r2SCAN+U predicts that CrTiO4 (P21/c) has a bulk modulus of 242 GPa. DFT (r2SCAN) predicts that PbTi3O7 (P21/m) has a density of 5.74 g/cm³, an energy above competing phases of -8 meV/atom and a cohesive energy of 6.32 eV/atom. Measurements on PbTi3O7 (P21/m) find a density of 5790 kg/m³ (monoclinic). r2SCAN, static, by perturbation theory predicts that As2SO6 (P21212) has a largest static d for like polarisations of 1.22 pm/V and a powder-averaged static d of 0.892 pm/V. anisotropic Eliashberg theory in r2SCAN gives V5Ga2C3 (R-3m) a superconducting temperature by anisotropic Eliashberg theory in r2SCAN, with any correction for spin-orbit coupling of 0.0 K. DFT (r2SCAN) predicts that ScGe2 (scandium digermanide) (Cmmm) has a ratio of the second-greatest to the greatest of the three principal plasma energies of 0.99, a share of sunlight that a flat surface absorbs of 39 %, a transmittance of daylight through a film 10 nm thick of 19 %, a plasmonic quality −ε1/ε2 at 633 nm of 0.08, a reflectance at 633 nm of 58 % and a contrast of the reflectance between polarisations at 633 nm of 3 points. hybrid DFT (HSE06) predicts that RbSeO2F (Pnma) has a computed least direct gap of 3.92 eV. r2SCAN+rVV10 predicts that K4Na2TeO6 (P21/c) has a shear modulus of 29 GPa and a Young's modulus of 74 GPa. strained cells' levels (r2SCAN, without spin-orbit coupling) predicts that CdGa4As4Se (R3m) has an electrons' deformation potential of 8.0 eV. r2SCAN+rVV10 predicts that AgMgInTe3 (Cm) has a shear modulus of 13 GPa and a Young's modulus of 35 GPa. DFT (r2SCAN) predicts that Rb3AuPb4 (Pmmn) has an energy of formation of -0.4 eV/atom. PBE0 gives BaSrDy4O8 (Pmc21) an electronic permittivity of 3.77, a lowest optical vibration at Γ of 52 cm⁻¹ and a highest vibration at Γ, with the longitudinal shift of 636 cm⁻¹. r2SCAN+rVV10 predicts that CsVO3 (Pbcm) has a net moment of 0.0 μB/atom. HSE06, of the electrons alone, at long wavelengths predicts that CdAlSbTe (R3m) has a birefringence of 0.041 and a refractive index of 2.944. DD-r2SCANH with spin-orbit coupling gives Mg2CdZnS4 (Pmn21) an excess of the least direct gap over the band gap by DD-r2SCANH of 0.00 eV. AMSET (on r2SCAN's bands) gives Ba2CuO2Cl (R-3m) (wavelength: 248, thickness: 2000, diameter: 80, bias: 5, gap: HSE06, bands: semilocal, electron mobility: 11, permittivity: 11) (remark: with an input set by hand) a mobility of holes in the photodiode of 0.3 cm²/(V s). r2SCAN with independent particles and HSE06's gap, at long wavelengths gives Na2Ti6O13 (sodium hexatitanate) (C2/m) (gap: HSE06, wavelength: 589, thickness: 500) a long-wave refractive index by independent particles of 2.10 and a long-wave birefringence by independent particles of 0.109. Meep, on r2SCAN+rVV10 with the gap of HSE06 predicts that B2S3 (boron sulfide) (P21/c) has an efficiency of a flat lens's zone at 532 nm of 45.4 %. DD-r2SCANH gives zincblende boron phosphide (F-43m) a computed band gap of 2.0 eV. Experimentally, it has a band gap of 2.0 eV (300 K). Boltzmann equation in PET-MAD, on a structure that the potential relaxed and DFT didn't gives LiLaCl4 (I41/a) (temperature: 300) a mean lattice thermal conductivity at 300 K by the Boltzmann equation in a learned potential of 1.36 W/(m K), a lattice thermal conductivity in its best direction at 300 K by the Boltzmann equation in a learned potential of 1.50 W/(m K), a lattice thermal conductivity in its worst direction at 300 K by the Boltzmann equation in a learned potential of 1.28 W/(m K), a ratio of the best direction's lattice thermal conductivity to the worst's at 300 K by the Boltzmann equation in a learned potential of 1.17, a mean lattice thermal conductivity with one isotope of each element at 300 K by the Boltzmann equation in a learned potential of 1.37 W/(m K) and a mean width of the phonons, as a share of their frequency, at 300 K by the Boltzmann equation in a learned potential of 4.30 %. DFT (r2SCAN) predicts that Hf4InC2 (Cmcm) has a shear modulus of 104 GPa and a Young's modulus of 259 GPa. r2SCAN, from the Fermi surface predicts that Ca2Rh3In (R-3m) has a mean plasma frequency of 3.84 eV. DFT (r2SCAN) predicts that Mg2ZrO4 (C2/m) has a volume of 13 Å³/atom. DFT (r2SCAN) predicts that Co6Al5Si (Cmmm) has a largest atomic moment of 0.68 μB, a magnetisation of 0.00 T, a size of the spin polarisation at Fermi level of 0.00 % and a lead of parallel spins over the best other order of -23 meV per magnetic atom. r2SCAN, from the optical spectrum predicts that MgAl7 (Fm-3m) (wavelength: 555, thickness: 10) has a plasma energy of the free electrons of 10.07 eV. hybrid DFT (HSE06) predicts that PbSiO4 (I-4) has a highest vibration at Γ, without the longitudinal shift, in HSE06 of 923 cm⁻¹, a strength of the strongest infrared line in HSE06 of 2365 km/mol per formula unit, a strength per volume of all the infrared lines in HSE06 of 41.81 km/mol per Å³, a share of the strongest infrared line in the strength of all, in HSE06 of 51 % and a frequency of the strongest infrared line in HSE06 of 923 cm⁻¹. DFT (r2SCAN) gives KEuIrH6 (F-43m) a bulk modulus of 39 GPa. DFT (r2SCAN) gives LiFeSi (Pmmn) (ISPIN = 1) an energy of formation of 0.0 eV/atom. DFT (r2SCAN) predicts that Hf2Zr2N3 (C2/m) has a density of 10.19 g/cm³, an energy above competing phases of 31 meV/atom, a cohesive energy of 7.18 eV/atom and a states at Fermi level of 0.35 per eV per atom. DFT (r2SCAN) predicts that ordered Mg0.2Cd0.8O (I-4) has a density of 6.02 g/cm³, an energy above competing phases of 102 meV/atom and a cohesive energy of 3.52 eV/atom. r2SCAN+U gives CsCrV2O7 (P2/c) an energy of formation of -2.4 eV/atom. DFT (r2SCAN) predicts that NdRe2Ge2 (Imma) has a density of 11.57 g/cm³, an energy above competing phases of -2 meV/atom and a states at Fermi level of 0.30 per eV per atom. DFT (r2SCAN) gives Zn2GeTe4 (I-42m) an electronic permittivity by r2SCAN of 9.58.